Crystal & Space group & Case & Method & Remark & Highest zone-center phonon [cm-1] & expt. \\
\hline
InAsO4 & Cmcm & - & DFT-HSE06 & without LO-TO splitting & 926 & - \\
VAl3Fe6Si2 & Cmmm & uniaxially strained by +1.6% along [001], zero transverse strain & PET-OMat-S (machine-learned potential) & without LO-TO splitting & 373 & - \\
Sn2Au & I4/mcm & - & PET-OMAD-S (machine-learned potential) & without LO-TO splitting & 136 & - \\
VHfMoC3 & P-3m1 & - & DFT-PBEsol & without LO-TO splitting & 709 & - \\
BiFe2SbO8 & Immm & +1.6% [100] uniaxial strain & DFT-r2SCAN & without LO-TO splitting & 702 & - \\
CuAuCa2P2 & P-6m2 & +1% biaxial strain in (10-10), no Poisson relaxation & DFT-PBEsol & without LO-TO splitting & 294 & - \\
CoC2N2S2 & C2/m & - & rVV10 & doubtful; without LO-TO splitting & 2112 & - \\
BSeF & Amm2 & - & PBEsol+D3(BJ) & without LO-TO splitting & 1318 & - \\
HgCd2STe2 & Imm2 & - & DFT (LDA) & without LO-TO splitting & 244 & - \\
Sc2AgIn & P4/mmm & at 1 GPa & PET-OMAD-S (machine-learned potential) & without LO-TO splitting & 209 & - \\
In5GaP2Bi4 & C2 & - & PET-OMat-S (machine-learned potential) & without LO-TO splitting & 279 & - \\
Al2Ni3ZnTi2 & P-4m2 & - & DFT-PBEsol & without LO-TO splitting & 340 & - \\
PbCs2Cl2Br2 & I4/mmm & - & DFT-PBEsol & without LO-TO splitting & 148 & - \\
MgS2 & Pnnm & - & DFT-r2SCAN & without LO-TO splitting & 506 & - \\
RhO2F6 & P-1 & at 8 gigapascals & MACE-MPA-0+D3(BJ) (machine-learned potential) & without LO-TO splitting & 1704 & - \\
CoMnSi4 & P4/mmm & - & DFT-r2SCAN & without LO-TO splitting & 525 & - \\
Zn4Mg4S7Se & P3m1 & - & DFT-r2SCAN & without LO-TO splitting & 412 & - \\
SOCl2 & P21/m & - & r²SCAN+D3(BJ)-ATM & without LO-TO splitting & 1246 & - \\
CdNa2GeTe2Se2 & C2 & - & DFT-r2SCAN & without LO-TO splitting & 278 & - \\
KB2SbO6 & R-3 & - & DFT-PBEsol & without LO-TO splitting & 1225 & - \\
HgGaBr4 & P-1 & - & rVV10 & without LO-TO splitting & 272 & - \\
ZnFe6Ge & P4/mmm & - & DFT-PBEsol & without LO-TO splitting & 305 & - \\
zircon-type VYO4 & - & - & DFT-PBEsol & without LO-TO splitting & 900 & highest zone-centre phonon = 891.1 cm⁻¹ (Raman) \\
half-Heusler CdNaAs & - & - & DFT-PBEsol & without LO-TO splitting & 204 & - \\
CuAgB2S2Se2 & C2 & -1.6% biaxial strain in the (010) plane & DFT-PBEsol & without LO-TO splitting & 643 & - \\
GaTi5 & Cmmm & +3% [001] uniaxial strain & SevenNet-0 (machine-learned potential) & doubtful: it relaxed to a cell whose proportions differ from the given one's by over 8%; without LO-TO splitting & 178 & - \\
Hg2Zn4SeTe5 & P3m1 & - & DFT-r2SCAN & without LO-TO splitting & 217 & - \\
AlGaIn2N4 & P3m1 & - & DFT-PBEsol & without LO-TO splitting & 745 & - \\
Na2YBiO4 & P2/m & at 2.5 GPa & DFT-PBEsol & without LO-TO splitting & 479 & - \\
Zr3Au3Cu2 & P-62m & - & DFT-r2SCAN & without LO-TO splitting & 218 & - \\
CdMgSi2P4 & I-4 & - & DFT-r2SCAN & without LO-TO splitting & 480 & - \\
Ga2InSb3 & Imm2 & - & PET-OMat-S (machine-learned potential) & without LO-TO splitting & 201 & - \\